MgIn2S4 (Fd-3m): calculated and measured properties

Density
- calculated, HSEsol: 4.14 g/cm³
- calculated, DFT (r2SCAN): 4.03 g/cm³
- calculated, DFT-PBE: 3.93 g/cm³
- calculated, DFT-PBEsol: 4.079 g/cm³
- calculated, r2SCAN+rVV10: 4.07 g/cm³
- calculated, hybrid DFT (HSE06): 4.04 g/cm³
- measured: 4.132 g/cm³ (spinel, X-ray density)

Volume
- calculated, DFT-PBE: 23.02 Å³/atom
- calculated, MACE-MPA-0 (machine-learned potential): 22.9 Å³/atom
- calculated, WC: 22.73 Å³/atom
- calculated, DFT (r2SCAN): 22.5 Å³/atom
- calculated, RPBE: 24.13 Å³/atom
- calculated, PBEsol+D3(BJ): 21.56 Å³/atom
- calculated, hybrid DFT (HSE06): 22.43 Å³/atom
- calculated, DFT-PBEsol: 22.23 Å³/atom
- calculated, PET-MAD-S 1.6 (machine-learned potential): 22.47 Å³/atom
- calculated, DFT (LDA): 21.95 Å³/atom
- calculated, MS2: 22.34 Å³/atom
- calculated, r2SCAN+rVV10: 22.27 Å³/atom
- calculated, the RPA on the volume (on r2SCAN's orbitals): 22.1 Å³/atom
- calculated, SevenNet-0 (machine-learned potential): 23.01 Å³/atom
- measured: 21.80 Å³/atom (diffraction)

Lattice constant a
- calculated, DFT-PBE: 10.88 Å
- calculated, DFT-PBEsol: 10.76 Å
- measured: 10.687 Å (spinel)
- measured: 10.708 Å (spinel, inverse spinel)